Simulation summary

Crystal  Symmetry  Case  Method  Remark  Result  measured
antifluorite K<sub>2</sub>O  Fm-3m  -  DFT-r2SCAN  -  bulk modulus 33 GPa  -
HfZrN2  P4/mmm  -  DFT-r2SCAN  -  formation energy -1.91 eV per atom  -
Fe<sub>2</sub>Ge<sub>3</sub>O<sub>8</sub>  C2/m  -  DFT-HSE06  -  magnetic moment 0.00 μB per atom  -
D019 MgCd3  P63/mmc  (10-10) surface, slab: large  RPBE  relaxed again to a volume 10% larger than its try's  adsorption energy of O by RPBE 0.16 eV  -
InLa<sub>2</sub>Tl (212) surface  P4/mmm  -  DFT-r2SCAN  -  work function 2.89 eV  -
CaF<sub>6</sub>Sn  Fm-3m  -  r2SCAN+rVV10  -  formation energy -3.34 eV per atom  -
As<sub>7</sub>CuIn<sub>24</sub>Te<sub>24</sub>  P1  -  r2SCAN+rVV10  -  volume 33.3 Å³ per atom  -
F<sub>2</sub>Mg  Pbcn  -  DFT-r2SCAN  -  static dielectric constant 5.4  F2Mg (P42/mnm): static permittivity 5.1
Ni<sub>5</sub>P  C2/m  -  DFT-r2SCAN  -  shear modulus 72 GPa; Young's modulus 194 GPa  -
C49-Si<sub>2</sub>Ti  -  -  DFT-r2SCAN  -  bulk modulus 135 GPa  Si2Ti (Fddd): bulk modulus 148.9 GPa (single crystal, Hill average of Nakamura's measured elastic constants)
B<sub>3</sub>Ca<sub>4</sub>LuO<sub>10</sub>  Cm  -  DFT-r2SCAN  -  electronic permittivity 3.04; lowest optical vibration at Γ 70 cm⁻¹; highest vibration at Γ, with the longitudinal shift 1373 cm⁻¹  -
CuAu-ordered GaAlAs2  P-4m2  (210) surface  r2SCAN+rVV10  -  surface energy 1.18 J/m²  -
Sc2AsSe  P63/mmc  -  DFT-r2SCAN  -  elongation of the equilibrium shape 1.26; flatness of the equilibrium shape 1; share of the equilibrium shape on its main form of face 51 %; mean surface energy of the equilibrium shape 1.004 J/m²; formation energy of a 5 nm particle -1.602 eV per atom; sphericity of the equilibrium shape 0.94  -
Cu<sub>8</sub>O<sub>16</sub>Sr<sub>7</sub>Zn  Fmm2  -  r2SCAN+U  -  volume 13.0 Å³ per atom  -
MoTa<sub>6</sub> (100) surface  C2/m  -  r2SCAN+rVV10  -  work function 4.22 eV  -
C<sub>3</sub>Cr<sub>2</sub>V<sub>2</sub>  C2/m  -  DFT-PBEsol  -  formation energy -0.39 eV per atom  -